Computed values

compound	symmetry	system	measured	functional	remark	result
rhombohedral ScGa2AlO6	R3, No. 146	-	-	GW (G₀W₀@PBE)	-	computed direct gap Eg,dir 6.130 eV
tetragonal SnCd2Se3	I4/mmm, No. 139	-	-	LDA	-	V/N 23.0 Å³/atom
monoclinic TiVO4	P21/m, No. 11	-	-	PBEsol	-	V/N 15.9 Å³/atom
monoclinic SnPbBr4	P2/m, No. 10	+1.8% shear strain between [010] and [001]	-	rVV10	-	computed energy band gap 1.79 eV
monoclinic WMoS4	Pm, No. 6	-	Mo0.5W0.5S2 (alloy, 2H, P63/mmc): smallest direct gap = 1.94 eV (80 K, reflectance spectroscopy)	GW (G₀W₀@PBE)	-	computed direct gap Eg,dir 2.024 eV
alpha′-CoFe	-	-	ordered moment = 2.9 μB (for Fe, ordered alloy, neutron diffraction and magnetometer)	PBEsol	-	N(E) within ~0.2 eV of EF 0.760 states/eV per atom; average band velocity magnitude at EF 3.703 10⁵ m/s; spin polarization near the Fermi level -59.31 %; maximum local spin moment 2.714 Bohr magnetons
MoCo	R-3m	+1.5% biaxial strain in the (0001) plane	-	PBEsol	-	net magnetic moment μ 0.00 μB per atom
titania-II	-	-3% uniaxial strain along [010], other dimensions held	unstrained TiO2 (anatase, I41/amd): electron mass = 1 m_e (smallest effective mass, slightly oxygen-deficient)	GFN1-xTB (tight binding)	doubtful	CBM effective mass 3.28 m_e
rhombohedral PtFe	R-3m, No. 166	-1% biaxial strain in the (0001) plane	-	r2SCAN	not the ground state; doubtful: it includes the strain energy of another functional's geometry	total energy per atom referenced to zero strain 18.36 meV per atom
cubic copper monosulfide	Fm-3m, No. 225	-	CuS (P63/mmc): volume = 16.96 Å³/atom (295 K, diffraction)	LDA	-	V/N 13.5 Å³/atom
GaAlBN3	P3m1	at 8 GPa	-	PBE	-	a 2.956 Å; lattice parameter c 7.249 Å; ρ 4.527 g cm⁻³; average nearest-neighbor distance ⟨dNN⟩ 1.721 Å; minimum first-shell coordination distance d_min of Al 1.838 Å; largest Al–ligand distance in the first coordination shell 1.872 Å
Ga2AlN3	P3m1	-	-	PBE	without LO-TO splitting	ω_max(Γ) 728 1/cm
cubic BTO	-	+2.25% shear strain between [001] and [110]	unstrained BaTiO3 (Pm-3m): band gap = 3.41 eV (thermal gap from high-temperature equilibrium conductivity (above 600 C), conductivity minimum vs PO2)	HSEsol	-	computed direct gap Eg,dir 3.044 eV
monoclinic W2TiRuO8	Pm, No. 6	+1.5% biaxial strain in the (001) plane, other dimensions held	-	PBE	-	average nearest-neighbor distance ⟨dNN⟩ 1.945 Å; minimum first-shell coordination distance d_min of W 1.851 Å; largest W–ligand distance in the first coordination shell 2.092 Å
PdPtAsI	-	two-dimensional structure	-	SCAN	doubtful	work function φ 4.93 eV
MgZn4S5	R3m	at 8 GPa	-	BLYP	-	V/N 19.8 Å³/atom